With HSE06, we obtain for Sc₃GaAl₂N₆ in P3̄m1 a theoretical widest gap near the Fermi level of 2.114 eV and a theoretical gap between filled and empty levels of 2.114 eV.
Calculations on neutral Va_Cd (next to 4 S) in Cd₆S₅Se in C222 (simulation box of 24 atoms) with MGGAC (remark: doubtful: the moment doesn't fit the electron count, so bands are partly filled on this k-mesh) yield a theoretical widest gap near the Fermi level of 1.967 eV and a theoretical gap between filled and empty levels of 0.000 eV.
With HSE06, we obtain for neutral Va_Ta in InTaO₄ in Cmmm (simulation box of 24 atoms) a theoretical widest gap near the Fermi level of 2.216 eV, a net spin moment of the cell of 5 μB and a largest spin moment on one atom of 0.921 μB.
Calculations on Pb_Hg in Cu₂HgSnS₄ in I4̄2m (substitution level 1/4) with HSE06 yield a theoretical widest gap near the Fermi level of 0.680 eV and a theoretical gap between filled and empty levels of 0.680 eV. Experiment gives undoped Cu2HgSnS4 (I-42m) a band gap of 0.83 eV (powder, UV/Vis/NIR diffuse reflectance).
With HSE06, we obtain for Cs2Sn2O3 in R-3m a theoretical widest gap near the Fermi level of 1.731 eV and a theoretical gap between filled and empty levels of 1.731 eV.
With r2SCAN+D3(BJ), we obtain for neutral Va_Zn (next to 3 S and 1 Te) in Cd₄Zn₄S₅Te₃ in P3m1 (simulation box of 48 atoms) (remark: doubtful: the moment doesn't fit the electron count, so bands are partly filled on this k-mesh) a theoretical widest gap near the Fermi level of 0.650 eV and a theoretical gap between filled and empty levels of 0.000 eV.
Calculations on neutral Pt_Hf (next to 6 S) in Hf₂PtS₄Se₂ in P3m1 (simulation box of 36 atoms) with LAK yield a theoretical widest gap near the Fermi level of 0.524 eV and a theoretical gap between filled and empty levels of 0.524 eV.
Calculations on N_O (site 4 of 6) in MgO in P3m1 (substitution level 1/24) with r²SCAN yield a theoretical widest gap near the Fermi level of 1.788 eV and a theoretical gap between filled and empty levels of 1.155 eV. When undoped MgO (Fm-3m) is measured, the band gap is 8.0 eV (probably optical gap).
Calculations on neutral Va_S (site 5 of 5) in MgZn₇S₅Se₃ in Cm (simulation box of 32 atoms) with ωB97X yield a theoretical widest gap near the Fermi level of 6.534 eV and a theoretical gap between filled and empty levels of 6.534 eV.
Calculations on a neutral Se vacancy (site 3 of 4) in HfSn4S6Se4 in P3m1 (45-atom cell) with HSE06+D3(BJ) yield a theoretical widest gap near the Fermi level of 1.062 eV and a theoretical gap between filled and empty levels of 1.062 eV.
With r2SCAN+rVV10, we obtain for keatite (SiO2) in P43212 a theoretical widest gap near the Fermi level of 6.274 eV and a theoretical gap between filled and empty levels of 6.274 eV. In experiments on SiO2 (quartz, P3121), the band gap is 9.0 eV (approximate).
With TM, we obtain for neutral Va_Cu in FrCuCl₃ in C2/c (simulation box of 30 atoms) a theoretical widest gap near the Fermi level of 3.356 eV and a theoretical gap between filled and empty levels of 0.136 eV.